Calculated properties

BaIn2Sb2 (barium indium antimonide) (space group P63/mmc, no. 194); r2SCAN; calculated VBM–CBM gap: 0.00 eV
CsRbTe (cesium rubidium telluride) (space group F-43m, no. 216); PBE; average volume per atom: 57.1 Å3/atom
Zn2AlGe2As5 (space group C2, no. 5); r2SCAN; mass density: 4.97 g cm⁻³; decomposition energy ΔEd (compound minus competing phases): 16 meV atom⁻¹; cohesive energy per atom: 3.16 eV atom⁻¹
B19 WIr (space group Pmma, no. 51); PBE; modulus of rigidity: 187 GPa; Young's modulus E: 472 GPa
Bi3Te3BrCl2 (space group P31m); r2SCAN+D3; enthalpy of formation: -0.66 eV atom⁻¹
Ba2(BO3)(NO3) (space group P21/m, no. 11); r2SCAN; calculated VBM–CBM gap: 1.97 eV
LiZnNiF6 (lithium zinc nickel fluoride) (space group Cmm2, no. 35); r2SCAN+U; average volume per atom: 10.8 Å3/atom
CuZnO2 (copper zinc oxide) (space group Pmma, no. 51); r2SCAN; average volume per atom: 9.7 Å3/atom
WON (space group P21/c, no. 14); HSE06; calculated VBM–CBM gap: 0.00 eV
Ra2SrMoO6 (space group C2/m); PBEsol; enthalpy of formation: -2.65 eV atom⁻¹
Mg(ClO4)(O2) (space group F222, no. 22); r2SCAN; average volume per atom: 11.5 Å3/atom
NaMnWBr6 (space group P312); r2SCAN+U; mass density: 4.69 g cm⁻³; decomposition energy ΔEd (compound minus competing phases): 4 meV atom⁻¹
MgFe2As2 (magnesium iron arsenide) (space group P-4m2, no. 115); r2SCAN; maximum on-site magnetic moment: 2.97 μB; volume magnetization μ0M: 0.00 T; ferromagnetic stabilization energy relative to the lowest competing magnetic order: -232 meV per magnetic atom
Ho-Al compound Ho3Al2 (space group P42/mnm, no. 136); r2SCAN; mass density: 7.23 g cm⁻³; decomposition energy ΔEd (compound minus competing phases): 19 meV atom⁻¹; density of states at the Fermi energy: 0.73 per eV per atom; vs experiment: Ho3Al2 (phase not stated): density = 7.232 g/cm³ (X-ray density)
NaY2CuSe4 (sodium yttrium copper selenide) (space group R3m, no. 160); HSE06; calculated min. direct gap: 2.50 eV
Rb2TiI2Br4 (space group I4/mmm, no. 139); r2SCAN+rVV10; mass density: 4.25 g cm⁻³; cohesive energy per atom: 3.27 eV atom⁻¹
Sc-Sn compound Sc2Sn (space group Pnma, no. 62); a learned potential, harmonic, on a structure that the potential relaxed and DFT didn't; lowest Γ-point optical phonon frequency from a machine-learned potential (negative if imaginary): 67 cm⁻¹; highest zone-centre mode wavenumber from an ML force field neglecting LO/TO splitting: 252 cm⁻¹; phonon ω_min over cell-doubling q (ML potential, < 0 if imaginary): 46 cm⁻¹; wavenumber of the largest imaginary mode from a machine-learned force field (written as negative, 0 if absent): 0 cm⁻¹; phonon ω_max (MLIP): 252 cm⁻¹; average vibrational frequency calculated with a machine-learned force field: 162 cm⁻¹
CaB2O4 (space group Ama2, no. 40); PBE; average volume per atom: 10.4 Å3/atom; vs experiment: CaB2O4 (Pccn): volume = 10.35 Å³/atom (diffraction)
La3NbSb5 (lanthanum niobium antimonide) (space group P63/mcm, no. 193); PBE; mass density: 7.38 g cm⁻³; decomposition energy ΔEd (compound minus competing phases): 25 meV atom⁻¹; cohesive energy per atom: 4.60 eV atom⁻¹; density of states at the Fermi energy: 0.58 per eV per atom
K2Cd(N3)4 (space group I-4); DD-r2SCANH with spin-orbit coupling; calculated VBM–CBM gap: 6.57 eV
CuFeF6 (copper iron fluoride) (space group P21/c, no. 14); r2SCAN; enthalpy of formation: -2.16 eV atom⁻¹
Li3Cu5Hf2S8 (space group P-42m); PBE; mass density: 4.35 g cm⁻³; cohesive energy per atom: 4.24 eV atom⁻¹
TbMnWO6 (terbium manganese tungsten oxide) (space group P21, no. 4); r2SCAN+U; mass density: 7.38 g cm⁻³
TmMn6Al6 (space group Imm2); r2SCAN (remark: 4f moments left out); magnetic moment per atom: 0.00 μB/atom